With PBE, we obtain for Si in P63/mmc (remark: without LO-TO splitting) a highest zone-center phonon frequency of 250 cm-1. As measured, Si (Fd-3m) has a highest zone-centre phonon of 523 cm⁻¹ (298 K, Raman scattering).
With GFN1-xTB (tight binding), we obtain for a freestanding sheet of MoSe2 (biaxial strain ε∥ = -1%) (remark: without LO-TO splitting) a highest zone-center phonon frequency of 306 cm-1.
With rev-vdW-DF2, we obtain for PbBr2 in Cmce (+3% biaxial strain in the (001) plane, other dimensions held) (remark: without LO-TO splitting) a highest zone-center phonon frequency of 132 cm-1.
Calculations on FeMn in P4/mmm with MEAM (force field) (remark: without LO-TO splitting) yield a highest zone-center phonon frequency of 209 cm-1.
With PBE, we obtain for ordered Hg0.5Zn0.5Se in P3m1 (remark: without LO-TO splitting) a highest zone-center phonon frequency of 195 cm-1.
With PET-OMat-S (machine-learned potential), we obtain for GaAlAsSb in R3m (remark: without LO-TO splitting) a highest zone-center phonon frequency of 353 cm-1.
Calculations on ScYN2 in P4/mmm with SCAN (remark: without LO-TO splitting) yield a highest zone-center phonon frequency of 541 cm-1.
Calculations on SiS2 in P21/c with r2SCAN+rVV10 (remark: without LO-TO splitting) yield a highest zone-center phonon frequency of 603 cm-1. Experimentally, SiS2 (bulk chain structure of edge-sharing tetrahedra, Ibam) has a highest zone-centre phonon of 630 cm⁻¹ (Raman).
Calculations on Al2PdRu in P4/mmm with SevenNet-0 (machine-learned potential) (remark: without LO-TO splitting) yield a highest zone-center phonon frequency of 362 cm-1.
Calculations on TiHf2C3 in I4/mmm with PBEsol (remark: without LO-TO splitting) yield a highest zone-center phonon frequency of 703 cm-1.
Calculations on Bi2LaO4Cl in P4/mmm with PBEsol (remark: without LO-TO splitting) yield a highest zone-center phonon frequency of 505 cm-1.
Calculations on ordered Ba0.5Ca0.5SnO3 in Fm-3m with MACE-MPA-0 (machine-learned potential) (remark: without LO-TO splitting) yield a highest zone-center phonon frequency of 756 cm-1.
Calculations on Cd2AsCl in P3m1 (+1.2% isotropic strain within the (0001) plane) with PET-OMAD-S+D3(BJ) (machine-learned potential) (remark: doubtful: it relaxed to a cell whose proportions differ from the given one's by over 8%; without LO-TO splitting) yield a highest zone-center phonon frequency of 213 cm-1.
Calculations on In2AlN2As in P3m1 with r2SCAN (remark: without LO-TO splitting) yield a highest zone-center phonon frequency of 628 cm-1.
Calculations on AlN with PBE (remark: without LO-TO splitting) yield a highest zone-center phonon frequency of 708 cm-1. As measured, AlN (F-43m) has a highest zone-centre phonon of 646 cm⁻¹ (film, infrared spectroscopic ellipsometry).
Calculations on Re in P63/mmc with PBEsol (remark: without LO-TO splitting) yield a highest zone-center phonon frequency of 178 cm-1.
With MACE-MPA-0 (machine-learned potential), we obtain for Ti2SnCa3O9 in Cmmm (remark: without LO-TO splitting) a highest zone-center phonon frequency of 841 cm-1.
With PBEsol, we obtain for ordered In0.75Ga0.25Sb in Cm (remark: without LO-TO splitting) a highest zone-center phonon frequency of 203 cm-1.
Calculations on Be3CS in P3m1 (-1.2% isotropic strain within the (0001) plane) with PBE+D3(BJ) (remark: without LO-TO splitting) yield a highest zone-center phonon frequency of 754 cm-1.
With PBE+D3(BJ), we obtain for AuNa2KO2 in I4mm (remark: doubtful; without LO-TO splitting) a highest zone-center phonon frequency of 575 cm-1.
With PBEsol, we obtain for InBN2 in R3m (remark: without LO-TO splitting) a highest zone-center phonon frequency of 1152 cm-1.
Calculations on Hf2P2S in P-3m1 with PBE (remark: without LO-TO splitting) yield a highest zone-center phonon frequency of 335 cm-1.
Calculations on GeSi5 in Imm2 with Tersoff (force field) (remark: without LO-TO splitting) yield a highest zone-center phonon frequency of 531 cm-1.
Calculations on rutile SnO2 in P42/mnm (+2% biaxial strain in the (110) plane) with r2SCAN (remark: without LO-TO splitting) yield a highest zone-center phonon frequency of 735 cm-1. As measured, unstrained SnO2 (rutile, P42/mnm) has a highest zone-centre phonon of 777 cm⁻¹ (single crystal, B2g mode).